Simulation summary

MnAgIn₂Te₄ [I4̄2m, tetragonal], -3% biaxial strain in the (001) plane | HSEsol | calculated band gap: 0.0 eV
AgZnSbSe₂ [P2₁/m, monoclinic] | HSE06 hybrid DFT (remark: doubtful: it includes the strain energy of another functional's geometry) | formation energy: -0.1 eV per atom
Al₂PbZrO₆ [R3, rhombohedral] | SevenNet-l3i5+D3(BJ) (machine-learned potential) (remark: without LO-TO splitting) | highest zone-center phonon frequency: 714 cm⁻¹
LuNiGa₅ [P4/mmm, tetragonal], +4.5% biaxial strain in the (001) plane | r2SCAN meta-GGA | density of states within about 0.2 eV of the Fermi level: 0.372 states/eV per atom | energy relative to the unstrained cell: 33.45 meV/atom | mean in-plane stress, positive in tension: 6.651 GPa
NbVB₆ [Cm, monoclinic] | r2SCAN meta-GGA | density: 5.145 g/cm³ | mean distance to the nearest neighbour: 1.888 Å | lattice constant a: 7.869 Å | lattice constant b: 3.004 Å | lattice constant c: 6.049 Å | β of the conventional cell: 109.6 °
Ti6C3S2 [C2/m], +1% biaxial strain in the (100) plane | HSEsol | calculated band gap: 0.0 eV
Sc₃InAl₂N₆ [Amm2, orthorhombic] | B1WC | calculated band gap: 1.8 eV
ordered Sn₀.₅Si₄.₅C [P3m1, trigonal] | r2SCAN meta-GGA | density of states within about 0.4 eV of the Fermi level: 0.122 states/eV per atom
zinc-blende titanium nitride | DFT (PBEsol) | volume: 12 Å³ per atom [measured: TiN (Fm-3m): volume = 9.51 Å³/atom (diffraction)]
carbon disulfide (CS₂) [Cmce, orthorhombic], +1.5% biaxial strain in the (010) plane | HSE06+D3 | calculated smallest direct gap: 4.323 eV | energy relative to the unstrained cell: 0.086 meV/atom | mean in-plane stress, positive in tension: 0.067 GPa
K₂TeBrCl₅ [I4mm, tetragonal], +1.2% uniaxial strain along [100] | B3PW91 | calculated band gap: 3.4 eV
ZrTiSi [P4/nmm, tetragonal] | DFT (PBEsol) | calculated band gap: 0.0 eV
Co₃Ru₂Cu₂ [C2/m, monoclinic] | PBEsol+DMFT | largest lasting moment of a d shell in the paramagnet: 0.604 μB | largest instantaneous moment of a d shell: 1.576 μB | mass enhancement of the quasiparticles: 1.776
Y₂Ni₄In₃ [P3̄m1, trigonal] | HSE06 hybrid DFT (remark: doubtful: it includes the strain energy of another functional's geometry) | formation energy: -0.4 eV per atom
CH₃Cl [P2₁/c, monoclinic], at 4 GPa | DFT-LDA (remark: without LO-TO splitting) | highest zone-center phonon frequency: 3074 cm⁻¹
MgCu4Sn-type MgYNi₄, +2% uniaxial strain along [110], other dimensions held | DFT (PBEsol) | calculated band gap: 0.0 eV